Calculated properties

| Compound | Space group | Theory | Result | experimental value |
|---|---|---|---|---|
| stolzite (lead tungsten oxide) | - | HSE | calculated band-gap energy 4.59 eV | optical gap = 3.8 eV (Urbach fit of room-temperature absorption edge) |
| orthorhombic CsCuF6 | Pnnm, orthorhombic | r²SCAN | calculated Eg (direct) 1.24 eV | - |
| orthorhombic NiSeO4 (nickel(II) selenate) | Cmcm, orthorhombic | r2SCAN+U | crystal density 4.77 g/cm³; energy relative to the most stable decomposition products -79 meV atom⁻¹ | density = 4.808 g/cm³ (NiSO4 type, 298 K, X-ray density, X-ray powder diffraction) |
| rhombohedral AgFe3O6 | R3, rhombohedral | r²SCAN | crystal density 5.95 g/cm³; energy relative to the most stable decomposition products 100 meV atom⁻¹; cohesive energy per atom 4.60 eV/atom | - |